With DFT-PBEsol, we obtain for tetragonal NiPtFe3Mn3 (P4mm, no. 99) an average volume per atom of 11.1 Å^3/atom.

Calculations on Zr2VW3 (P4/mmm) with DFT-r2SCAN yield an average volume per atom of 17.3 Å^3/atom.

Calculations on tetragonal GaTi3 (I4/mmm, no. 139) (+3% (001) biaxial strain) with DFT-r2SCAN yield an average volume per atom of 16.8 Å^3/atom. Experiment gives unstrained GaTi3 (P63/mmc) a volume of 16.54 Å³/atom (diffraction).

With r²SCAN+SOC, we obtain for tetragonal Al4Nb2Lu (I4/mmm, no. 139) an average volume per atom of 18.1 Å^3/atom.

With DFT (LDA), we obtain for hcp Hf an average volume per atom of 20.9 Å^3/atom. As measured, it has a volume of 22.35 Å³/atom (diffraction).

With DFT-r2SCAN, we obtain for tetragonal Al2Zn5Ca2 (P4/mmm, no. 123) an average volume per atom of 19.6 Å^3/atom.

Calculations on tetragonal Al4Pd5Y (P4/mmm, no. 123) with DFT-HSE06 yield an average volume per atom of 15.5 Å^3/atom.

With r²SCAN+D3(BJ)-ATM, we obtain for trigonal BAlAs2 (P3m1, no. 156) an average volume per atom of 18.0 Å^3/atom.

Calculations on hexagonal Ge (P6/mmm, no. 191) with DFT-PBEsol yield an average volume per atom of 18.4 Å^3/atom. In the lab, Ge (Fd-3m) shows a volume of 22.63 Å³/atom (diffraction).

With DFT-PBEsol, we obtain for Sc3TiC2 (P63/mmc) (at 6 GPa) an average volume per atom of 15.0 Å^3/atom.

Calculations on orthorhombic Co4Mn3Ge (Fmmm, no. 69) with PET-OMat-S (machine-learned potential) yield an average volume per atom of 11.6 Å^3/atom.

Calculations on trigonal Eu2H3Br (P-3m1, no. 164) with SevenNet-0 (machine-learned potential) yield an average volume per atom of 16.9 Å^3/atom.

With DFT-HSE06, we obtain for triclinic GaSc2YN4 (P1, no. 1) (ordering with P1 symmetry, 54% of pairs unlike) an average volume per atom of 11.7 Å^3/atom.

Calculations on orthorhombic WScO4 (Cmmm, no. 65) with r²SCAN-L yield an average volume per atom of 11.7 Å^3/atom.

Calculations on tetragonal GaCa2O3Br (P4/nmm, no. 129) (under 9 GPa) with DFT-r2SCAN yield an average volume per atom of 13.8 Å^3/atom.

Calculations on Sr2TeCl2 (P-3m1) with r²SCAN+D3(BJ) yield an average volume per atom of 31.7 Å^3/atom.

With rev-vdW-DF2, we obtain for monoclinic MoWSSe3 (Pm, no. 6) (uniaxial [010] strain of +1.6%) an average volume per atom of 20.1 Å^3/atom.

Calculations on rhombohedral HgMg4Te5 (R-3m, no. 166) (under 2 GPa) with MACE-MPA-0 (machine-learned potential) yield an average volume per atom of 26.3 Å^3/atom.

Calculations on tetragonal Cu2CaGeSe4 (I-4, no. 82) with SCAN yield an average volume per atom of 24.3 Å^3/atom.

Calculations on tetragonal NiPt3 (P4/mmm, no. 123) with MS-B86bl yield an average volume per atom of 13.9 Å^3/atom.

Calculations on trigonal ZrHfS4 (P-3m1, no. 164) with rVV10 yield an average volume per atom of 22.9 Å^3/atom.

Calculations on Ga4Al4Se7S (P3m1) with r²SCAN+D3(BJ) yield an average volume per atom of 24.3 Å^3/atom.

With DFT-r2SCAN, we obtain for orthorhombic SnIn5Ru6 (Cmmm, no. 65) (-2% (001) biaxial strain) an average volume per atom of 16.2 Å^3/atom.

Calculations on orthorhombic AgPd (Pmmn, no. 59) with DFT-PBEsol yield an average volume per atom of 15.5 Å^3/atom.